First-principles data

crystal, symmetry, case, measured, method, remark, V/N [Å3/atom]
Mg3Zn5O8, Pm, -, -, MACE-MPA-0 (machine-learned potential), -, 12.3
monoclinic Mo₄SSe₆Te, "Pm, monoclinic", [010] axis strained uniaxially by +4.5%, -, DFT (LDA), -, 20.3
Ga2PAs, Ima2, -, -, DFT-PBEsol, -, 21.3
rhombohedral ZrSi₃CGe₃, "R3m, rhombohedral", -, -, GFN1-xTB (tight binding), doubtful: it relaxed to a cell whose proportions differ from the given one's by over 8%, 20.1
β-zinc metaphosphate, -, +1% biaxial strain parallel to (001), "unstrained ZnP2O6 (Cc): volume 13.17 Å³/atom (293 K, diffraction)", DFT-PBEsol, -, 13.6
In6P5As, C222, -2.4% biaxial strain in the (001) plane, -, DFT (LDA), -, 24.8
monoclinic Sn₃Ge₄Te₇, "C2/m, monoclinic", -3% biaxial strain parallel to (010), -, DFT-PBE, -, 28.3
B1 sodium bromide, -, -1.2% biaxial strain parallel to (001), unstrained NaBr (Fm-3m): volume 26.64 Å³/atom (diffraction), AM05, -, 26.5
WSTe, R3m, -, -, PBE+D3(BJ), -, 20.6
cubic Mg₂SiO₄ (magnesium orthosilicate), "Fd3̄m, cubic", [110] axis strained uniaxially by -1.6%, unstrained Mg2SiO4 (Fd-3m): volume 9.36 Å³/atom (diffraction), DFT-PBEsol, -, 9.3
hexagonal TaVN₂, "P6̄m2, hexagonal", -, -, DFT-PBEsol, -, 9.6
orthorhombic RbGeVO₄, "Pna2₁, orthorhombic", -, -, PBE+U, -, 18.1
AlH3, R-3c, -1.6% biaxial strain in the (0001) plane, "unstrained AlH3 (Pnnm): volume 9.52 Å³/atom (293 K, diffraction)", DFT (r2SCAN), -, 8.1
ScBi2FeO6, C2/m, -, -, vdW-DF-cx, -, 12.5
tetragonal Ag₂InSn, "P4/mmm, tetragonal", -, -, DFT-PBE, -, 21.8
NbW2, Fmmm, -, -, rev-vdW-DF2, -, 16.5